Computed values

With LDA, we obtain for Mg4TeSe3 (Cm) a cell volume per atom of 26.9 Å3/atom.

With PET-OMAD-S (machine-learned potential), we obtain for Zr2Ni (I4/mcm) (+1.2% uniaxial strain along [100]) a cell volume per atom of 17.7 Å3/atom. Experiment gives unstrained Zr2Ni (I4/mcm) a volume of 18.32 Å³/atom (diffraction).

With revPBE, we obtain for ordered Ga₀.₅In₀.₅N (P3m1) a cell volume per atom of 14.3 Å3/atom.

Calculations on Ca₂PI (R3̄m) with PBEsol yield a cell volume per atom of 28.6 Å3/atom. In the lab, it shows a volume of 29.75 Å³/atom (diffraction).

Calculations on rock-salt SrS (Fm3̄m) (biaxial ε_∥ = +2.4%, (001) plane) with LDA yield a cell volume per atom of 26.9 Å3/atom. Measurements on unstrained SrS (Fm-3m) find a volume of 27.14 Å³/atom (diffraction).

Calculations on HgTe (F-43m) with LDA yield a cell volume per atom of 33.9 Å3/atom. Measurements on it find a volume of 33.85 Å³/atom (diffraction).

With LDA, we obtain for ScAlN2 (P4/mmm) a cell volume per atom of 9.7 Å3/atom.

With PBEsol, we obtain for rock-salt MgSe (Fm3̄m) a cell volume per atom of 20.2 Å3/atom.